First-principles data

With PBEsol, we obtain for Mn2Co3Si (Cmmm) (-3% biaxial strain in the (001) plane) a magnetic moment per atom of 1.5 μ_B/atom.
Calculations on Mn₂CoNi₉ (P4/mmm) with TM yield a magnetic moment per atom of 1.2 μ_B/atom.
With HSE06, we obtain for ordered MoZrS₂.₅Te₁.₅ (P3m1) (keeping the Mo₂W₂S₅Te₃ lattice) a magnetic moment per atom of 0.1 μ_B/atom.
Calculations on triple perovskite Ba₃NiNb₂O₉ (-2.25% [11-20] uniaxial strain, lateral dimensions fixed) with BEEF-vdW yield a magnetic moment per atom of 0.1 μ_B/atom. Measurements on unstrained Ba3NiNb2O9 (P-3m1) find a saturation moment per atom of 0.1467 μB (polycrystal, in a saturating field, 1.4 K, high-field DC magnetization).
With HSE06, we obtain for K2NiF4-type La₂NiO₄ (remark: not the ground state) a magnetic moment per atom of 0.3 μ_B/atom.
With HSE06, we obtain for Cr2GaN (R-3m) a magnetic moment per atom of 1.5 μ_B/atom.
Calculations on La4CoPdN4 (Cmmm) with PBEsol yield a magnetic moment per atom of 0.1 μ_B/atom.
With r²SCAN, we obtain for ZrMn₂Pd₉ (P4/mmm) ([100] axis strained uniaxially by -1.2%) a magnetic moment per atom of 0.8 μ_B/atom.